First-principles data

Compound	Symmetry	System	experiment	Method	V/N [A^3/atom]
ordered Nb₃Mo₀.₅W₁.₅	Amm2	-	-	r2SCAN+D3(BJ)	16.8
InGa4P2As3	R3m	-	-	r²SCAN	22.8
SrSc2HfO6	P-3m1	-	-	GGA-PBEsol	13.4
Ta3Nb	Fm-3m	-	-	GGA-PBEsol	17.6
TaZr₂S₅Se	P3m1	-	-	HSE06+D3(BJ)	20.5
antifluorite Na₂Se	-	-	volume 26.31 Å³/atom (diffraction)	GGA-PBEsol	25.8
K₃ScCl₆	R3̄	+2.4% [0001] uniaxial strain	-	GGA-PBEsol	30.2
W₃V	Fm3̄m	-	-	GGA-PBEsol	15.0
NbInGa	Cmcm	-	-	r²SCAN	18.4
zinc-blende SiGe	F-43m	-	-	PET-OMAD-S (machine-learned potential)	21.2
Rb2BaCd2O4	C2/m	-	-	r²SCAN	21.2
BaNi₂Si	Pmmn	-	-	optB88-vdW	19.9
Rb₅AgO₂Te	P4/mmm	-	-	MACE-MPA-0 (machine-learned potential)	34.8
CaNiAgSi₂	F222	-	-	vdW-DF-cx	17.1
CaMg7O8	P3m1	-	-	GGA-PBEsol	12.4
211 MAX phase Ta₂AlC	-	+1.2% (101̄0) biaxial strain	-	r²SCAN	14.5
NbIr	P4/mmm	-	volume 15.67 Å³/atom (diffraction)	BEEF-vdW	16.1
Cs2PbClBr5	I4mm	-	-	r²SCAN	36.9
K3Rh3TeSe5	Cm	-	-	GGA-PBEsol	23.1
CdBeZn2S4	P3m1	-	-	PBEsol+D3(BJ)	18.7
KTaO₃	Cmmm	-	KTaO3 (Pm-3m): volume 12.69 Å³/atom (298 K, diffraction)	PET-OMat-S (machine-learned potential)	13.8
Rb₂NaCe₃S₆	C2/m	-	-	HSE03	28.9
Li₂O	Pnma	+2.4% (001) biaxial strain	unstrained Li2O (Fm-3m): volume 8.22 Å³/atom (diffraction)	r²SCAN	7.8
SrPbAlTaO₆	F4̄3m	-	-	vdW-DF2	12.8